When unstrained SiO2 (C2221) is measured, the volume is 15.08 Å³/atom (diffraction).
Q: What does Tersoff (force field) give for orthorhombic tridymite (SiO2) (space group C2221) (+4.5% uniaxial strain along [010])?
A: The volume is 15.7 Å³ per atom.